r2SCAN meta-GGA run on BaLaZr3Ru2SnSe (space group P4/nmm) finished: V/N = 25.6 A^3/atom
r2SCAN+rVV10 run on Ca2Y3O2N2H (space group I4/mmm) finished: V/N = 14.3 A^3/atom
r2SCAN meta-GGA run on Co4Ni16OsPt19 (space group I4/m) finished: V/N = 13.2 A^3/atom
r2SCAN meta-GGA run on ThCoAsN (space group P4/nmm) finished: V/N = 17.1 A^3/atom
HSE06+D3 run on copper monoiodide (space group Cmcm) finished: V/N = 27.3 A^3/atom; vs measured: CuI (F-43m): volume 29.08 Å³/atom (diffraction)
r2SCAN meta-GGA run on InSi18As6 (space group P1) finished: V/N = 21.2 A^3/atom
r2SCAN meta-GGA run on ScNi3Cu2 (space group P63mc) finished: V/N = 12.5 A^3/atom
r2SCAN meta-GGA run on Hf6SbN2 (space group C2221) finished: V/N = 17.5 A^3/atom